{"formula": "LaTaO₄", "sg": "Cmc2₁", "case": "Pd_Ta defect, 12.5% Pd substitution", "xc": "SOGGA", "remark": "doubtful: the cells may be in different spin or electronic states, so their differences needn't come from the stated change", "maximum site-projected spin moment [μB]": 0.427}
{"formula": "Ca₂Ir₂GeSi", "sg": "P4mm", "case": "neutral Hᵢ defect, 24-atom simulation cell", "xc": "DFT-r2SCAN", "displacement d_max of the most displaced host atom [Å]": 0.115}
{"formula": "BaAu₂VSe₄", "sg": "I222", "xc": "DFT-r2SCAN", "length of lattice vector a [Å]": 6.546, "lattice parameter b [Å]": 8.114, "c [Å]": 8.408, "crystal density [g/cc]": 6.678, "⟨d_NN⟩ [Å]": 2.514, "shortest nearest-neighbor distance [Å]": 2.367}
{"formula": "lonsdaleite Si", "measured": "band gap 1.2 eV (4-layer polytype, optical transmission)", "xc": "BLYP", "calculated widest DOS gap near the Fermi level E_F [eV]": 0.697, "calculated energy separation between the highest filled and lowest empty states [eV]": 0.697}
{"formula": "Pb4SnS5", "sg": "C2/m", "xc": "DFT-r2SCAN", "length of lattice vector a [Å]": 13.95, "lattice parameter b [Å]": 4.206, "c [Å]": 10.31}
{"formula": "Al₂PAs", "sg": "P6̄m2", "case": "S_As defect, substituted fraction x = 1/9", "xc": "DFT-HSE06", "substitution energy [eV]": -1.5}
{"formula": "Ag₇InSn₂", "sg": "C2/m", "xc": "DFT-r2SCAN", "average volume per atom [A^3/atom]": 19}
{"formula": "Ti3Cu4Si2", "sg": "P-62m", "case": "(10-10) surface, 15.7 Å film", "xc": "HISS", "calculated bandgap energy [eV]": 0.0}
{"formula": "NdY₃S₆", "sg": "P2₁/m", "xc": "DFT-PBEsol", "magnetic moment [Bohr magnetons per atom]": 0.3}
{"formula": "Zr3CoBi", "sg": "P21/m", "xc": "r2SCAN+rVV10", "average volume per atom [A^3/atom]": 21}
{"formula": "Sr2MgSn", "sg": "Fm-3m", "xc": "PET-MAD-S 1.6 (machine-learned potential)", "formation enthalpy [eV atom⁻¹]": -0.4}
{"formula": "InAl₂As₃", "sg": "Cmc2₁", "case": "(110)-oriented surface, 12.3 Å thick layer", "xc": "HSE12s", "electron affinity [eV]": 3.7}
{"formula": "SrYAuSe3", "sg": "P21/m", "case": "(010) surface, 6.1 Å film", "xc": "DFT-HSE06", "calculated E_g (direct) [eV]": 1.830}
{"formula": "Ca₂Pd₂Ag", "sg": "C2/m", "case": "Cd_Ag defect, substituted fraction x = 1/6", "xc": "DFT-r2SCAN", "density of states N(E) averaged over approximately E_F ± 0.4 eV [states/eV per atom]": 0.342}
{"formula": "MnGaB", "sg": "Cmmm", "case": "(100)-oriented surface, 8.4 Å thick layer", "xc": "DFT-HSE06", "magnetic moment [Bohr magnetons per atom]": 0.9}
{"formula": "YbNiC2", "sg": "Amm2", "case": "(010) surface, 4.5 Å film", "xc": "DFT-r2SCAN", "remark": "4f levels left out; 4f moments left out", "maximum site-projected spin moment [μB]": 0.000}